Calculated properties

C1 Mg1 N2 W2 (P6₃/mmc)
functional: r²SCAN
energy of formation: -0.78 eV per atom

WMoSe2S2 (P3m1)
functional: r²SCAN+rVV10
volume: 19.3 Å³ per atom

Al1 Co1 O3 (R3c)
functional: r²SCAN
density: 5.24 g/cm³
energy above competing phases: 12 meV/atom
cohesive energy: 5.67 eV/atom

Al1 Ca1 Lu1 O4 (Pnma)
functional: an estimate of Ce³⁺'s light (r²SCAN+U ΔSCF and a learned potential's force constants, scaled to measurement)
estimated energy of Ce³⁺'s 5d-4f emission: 2.01 eV

Ag2InAlTe4 (I-42m)
functional: HSE06+D3
calculated least direct gap: 1.14 eV
calculated band gap with spin-orbit coupling: 0.91 eV
density: 5.87 g/cm³
energy above competing phases: 17 meV/atom

Nb1 Tc1 Te1 (F4̄3m)
functional: r²SCAN
shear modulus: 64 GPa
Young's modulus: 171 GPa

S5 Tm2 Zr1 (Pnma)
functional: r²SCAN+rVV10
density: 6.25 g/cm³
energy above competing phases: -11 meV/atom

Cu2 O4 W1 (Cmc2₁)
functional: r²SCAN+U
shear modulus: 34 GPa
Young's modulus: 90 GPa

Ba2 Cl2 K1 P1 (P6₃mc)
functional: HSE06
calculated band gap: 2.13 eV

As2 Ga2 Se5 Sr6 (R3̄m)
functional: r²SCAN+rVV10
shear modulus: 33 GPa
Young's modulus: 81 GPa

As1 Cd7 Gd1 Se8 Te7 Zn8 (Cm)
functional: r²SCAN+rVV10
remark: the magnetic order is undecided
lead of parallel spins over the best other order: -1 meV per magnetic atom

Co27 Mn26 Y1 (Pm3̄m)
functional: r²SCAN
energy of formation: -0.09 eV per atom

C4 Hf9 N6 (Cmcm)
functional: r²SCAN
density: 12.56 g/cm³
energy above competing phases: 44 meV/atom
cohesive energy: 7.69 eV/atom
states at Fermi level: 0.12 per eV per atom

Cd1 F6 Zn2 (Pbcn), (021) surface plane
functional: r²SCAN
surface energy: 0.67 J/m²

RaAc11Sb4Te8 (P-3m1)
functional: r²SCAN+rVV10
density: 7.63 g/cm³
energy above competing phases: 8 meV/atom
cohesive energy: 4.86 eV/atom
states at Fermi level: 0.42 per eV per atom

Al1 Ge2 (I4₁/amd)
functional: r²SCAN
volume: 23.5 Å³ per atom